Computed values

compound	space group	method	remark	result	measured
Al1 Se3 Y1	Pm	r2SCAN+rVV10	-	band gap pressure coefficient -67.9 meV/GPa; theoretical V(dE_g/dV) 2.11 eV; theoretical derivative of the smallest direct gap with respect to ln V 3.04 eV; bulk modulus under hydrostatic loading 31.0 GPa	-
Y3BiO6	R-3	r²SCAN	-	band gap pressure coefficient 0.0 meV/GPa; theoretical V(dE_g/dV) 0.00 eV; theoretical derivative of the smallest direct gap with respect to ln V -0.10 eV; bulk modulus under hydrostatic loading 141 GPa	-
M-NdTaO₄	-	r²SCAN	4f levels left out	band gap pressure coefficient -2.3 meV/GPa; theoretical V(dE_g/dV) 0.33 eV; theoretical derivative of the smallest direct gap with respect to ln V 0.81 eV; bulk modulus under hydrostatic loading 146 GPa	-
Au1 Ba1 Se3 Y1	Cmcm	r2SCAN+rVV10	-	band gap pressure coefficient -22.0 meV/GPa; theoretical V(dE_g/dV) 1.17 eV; theoretical derivative of the smallest direct gap with respect to ln V 0.49 eV; bulk modulus under hydrostatic loading 53.3 GPa	-
Co1 O14 S2 Te2 Y2	P-1	r2SCAN+U	-	band gap pressure coefficient -9.8 meV/GPa; theoretical V(dE_g/dV) 0.28 eV; theoretical derivative of the smallest direct gap with respect to ln V 0.67 eV; logarithmic derivative of the magnetic moment with respect to volume -0.02; bulk modulus under hydrostatic loading 28.5 GPa	-
C2 Ca1 Co1 O6	R-3	r2SCAN+U	-	band gap pressure coefficient -6.2 meV/GPa; theoretical V(dE_g/dV) 0.61 eV; logarithmic derivative of the magnetic moment with respect to volume 0.02; bulk modulus under hydrostatic loading 99.7 GPa	-
Ga1 Sr2 Te5 Y1	Cmc2₁	r2SCAN+rVV10	-	band gap pressure coefficient -28.9 meV/GPa; theoretical V(dE_g/dV) 1.01 eV; theoretical derivative of the smallest direct gap with respect to ln V 1.01 eV; bulk modulus under hydrostatic loading 35.0 GPa	-
Ba1 Nd2 S5 Zn1	I4/mcm	r²SCAN	4f levels left out	band gap pressure coefficient -27.9 meV/GPa; theoretical V(dE_g/dV) 1.87 eV; theoretical derivative of the smallest direct gap with respect to ln V 1.87 eV; bulk modulus under hydrostatic loading 67.1 GPa	-
Ga2 Se1 Te2	Cc	r2SCAN+rVV10	-	band gap pressure coefficient 52.5 meV/GPa; theoretical V(dE_g/dV) -1.74 eV; theoretical derivative of the smallest direct gap with respect to ln V -1.74 eV; bulk modulus under hydrostatic loading 33.2 GPa	Ga2 Se1 Te2 (defect zincblende, aperiodic 2D vacancy structures, F-43m): bulk modulus 38 GPa (powder, 300 K, high-pressure X-ray diffraction in diamond anvil cell)
Ba1 Cu2 Se4 Zr1	I222	r2SCAN+rVV10	-	band gap pressure coefficient -139 meV/GPa; theoretical V(dE_g/dV) 4.37 eV; theoretical derivative of the smallest direct gap with respect to ln V 2.77 eV; bulk modulus under hydrostatic loading 31.4 GPa	-
kesterite-type Cu₂ZnGeS₄	-	r²SCAN	-	band gap pressure coefficient 53.5 meV/GPa; theoretical V(dE_g/dV) -4.44 eV; theoretical derivative of the smallest direct gap with respect to ln V -4.44 eV; bulk modulus under hydrostatic loading 83.0 GPa	-
Ba1 O3 Si1	C2/c	r²SCAN	-	band gap pressure coefficient 69.0 meV/GPa; theoretical V(dE_g/dV) -4.62 eV; theoretical derivative of the smallest direct gap with respect to ln V -4.73 eV; bulk modulus under hydrostatic loading 66.9 GPa	-
Ir1 Y1 Zn4	F-43m	r²SCAN	-	band gap pressure coefficient 14.8 meV/GPa; theoretical V(dE_g/dV) -1.97 eV; theoretical derivative of the smallest direct gap with respect to ln V -1.01 eV; bulk modulus under hydrostatic loading 133 GPa	-
ZnGa2S4	I-42m	r²SCAN	-	band gap pressure coefficient 65.5 meV/GPa; theoretical V(dE_g/dV) -3.46 eV; theoretical derivative of the smallest direct gap with respect to ln V -3.46 eV; bulk modulus under hydrostatic loading 52.8 GPa	-
Au1 In1 Mg2 Se4	I-42m	r2SCAN+rVV10	-	band gap pressure coefficient 53.6 meV/GPa; theoretical V(dE_g/dV) -2.97 eV; theoretical derivative of the smallest direct gap with respect to ln V -2.97 eV; bulk modulus under hydrostatic loading 55.4 GPa	-
Cr1 Cs1 Cu1 F6	Imma	r2SCAN+U	-	band gap pressure coefficient -1.8 meV/GPa; theoretical V(dE_g/dV) 0.11 eV; theoretical derivative of the smallest direct gap with respect to ln V 0.13 eV; logarithmic derivative of the magnetic moment with respect to volume 0.04; bulk modulus under hydrostatic loading 58.0 GPa	-
C₂H₆BiN₉OS	P-1	r2SCAN+rVV10	-	band gap pressure coefficient -16.9 meV/GPa; theoretical V(dE_g/dV) 0.40 eV; theoretical derivative of the smallest direct gap with respect to ln V -0.36 eV; bulk modulus under hydrostatic loading 23.6 GPa	-
C8H10N14O4	P-1	r2SCAN+rVV10	-	band gap pressure coefficient -190 meV/GPa; theoretical V(dE_g/dV) 3.13 eV; theoretical derivative of the smallest direct gap with respect to ln V 1.96 eV; bulk modulus under hydrostatic loading 16.4 GPa	-
C3H5N5	P21/c	r2SCAN+rVV10	-	band gap pressure coefficient -141 meV/GPa; theoretical V(dE_g/dV) 2.04 eV; theoretical derivative of the smallest direct gap with respect to ln V 2.05 eV; bulk modulus under hydrostatic loading 14.4 GPa	-
Ag2MnSnSe4	Pmn21	r2SCAN+rVV10	-	band gap pressure coefficient 24.9 meV/GPa; theoretical V(dE_g/dV) -1.23 eV; theoretical derivative of the smallest direct gap with respect to ln V -1.23 eV; logarithmic derivative of the magnetic moment with respect to volume 0.09; bulk modulus under hydrostatic loading 49.3 GPa	-
C₈H₁₂FNO₄S	P-1	r2SCAN+rVV10	-	band gap pressure coefficient -37.7 meV/GPa; theoretical V(dE_g/dV) 0.47 eV; theoretical derivative of the smallest direct gap with respect to ln V 0.16 eV; bulk modulus under hydrostatic loading 12.5 GPa	-
MgSb2O6	P42/mnm	r²SCAN	-	band gap pressure coefficient 53.0 meV/GPa; theoretical V(dE_g/dV) -9.81 eV; theoretical derivative of the smallest direct gap with respect to ln V -9.81 eV; bulk modulus under hydrostatic loading 185 GPa	-
Ba10 Bi3 Sb3	P-62m	r2SCAN+rVV10	-	band gap pressure coefficient 78.3 meV/GPa; theoretical V(dE_g/dV) -2.03 eV; theoretical derivative of the smallest direct gap with respect to ln V -0.34 eV; logarithmic derivative of the magnetic moment with respect to volume 0.05; bulk modulus under hydrostatic loading 25.9 GPa	-
AgCO2	P21/c	r²SCAN	-	band gap pressure coefficient -23.3 meV/GPa; theoretical V(dE_g/dV) 0.74 eV; theoretical derivative of the smallest direct gap with respect to ln V 0.58 eV; bulk modulus under hydrostatic loading 31.8 GPa	-
Na1 Pr1 Te2	Fd-3m	r2SCAN+rVV10	4f levels left out	band gap pressure coefficient -78.2 meV/GPa; theoretical V(dE_g/dV) 2.55 eV; theoretical derivative of the smallest direct gap with respect to ln V 2.55 eV; bulk modulus under hydrostatic loading 32.6 GPa	-
O12 Sc1 Y7	C2/c	r²SCAN	-	band gap pressure coefficient 20.7 meV/GPa; theoretical V(dE_g/dV) -3.12 eV; theoretical derivative of the smallest direct gap with respect to ln V -3.26 eV; bulk modulus under hydrostatic loading 151 GPa	-
BaAl4As2O12	I4/m	r²SCAN	-	band gap pressure coefficient 54.2 meV/GPa; theoretical V(dE_g/dV) -9.63 eV; theoretical derivative of the smallest direct gap with respect to ln V -9.63 eV; bulk modulus under hydrostatic loading 178 GPa	-
Cr3 Mg2 O8	P-1	r2SCAN+U	-	band gap pressure coefficient -6.6 meV/GPa; theoretical V(dE_g/dV) 0.89 eV; theoretical derivative of the smallest direct gap with respect to ln V -0.05 eV; logarithmic derivative of the magnetic moment with respect to volume 0.41; bulk modulus under hydrostatic loading 134 GPa	-
gamma-TeO₂	-	r²SCAN	-	band gap pressure coefficient 14.7 meV/GPa; theoretical V(dE_g/dV) -0.41 eV; theoretical derivative of the smallest direct gap with respect to ln V 0.83 eV; bulk modulus under hydrostatic loading 27.6 GPa	TeO2 (tetragonal, P41212): bulk modulus 46.75 GPa (298 K, isothermal, Hill average from single-crystal constants, ultrasonic pulse)
Ca2 Mn1 O4	I4/mmm	r2SCAN+U	-	band gap pressure coefficient 30.3 meV/GPa; theoretical V(dE_g/dV) -4.81 eV; theoretical derivative of the smallest direct gap with respect to ln V -4.81 eV; logarithmic derivative of the magnetic moment with respect to volume 0.40; bulk modulus under hydrostatic loading 159 GPa	-
O5 Ta2	Pbam	r²SCAN	-	band gap pressure coefficient 84.5 meV/GPa; theoretical V(dE_g/dV) -1.83 eV; theoretical derivative of the smallest direct gap with respect to ln V -1.83 eV; bulk modulus under hydrostatic loading 21.6 GPa	-
Br7 Cs2 Cu1	I4/mmm	r2SCAN+rVV10	-	band gap pressure coefficient -51.5 meV/GPa; theoretical V(dE_g/dV) 0.86 eV; theoretical derivative of the smallest direct gap with respect to ln V 1.37 eV; bulk modulus under hydrostatic loading 16.7 GPa	-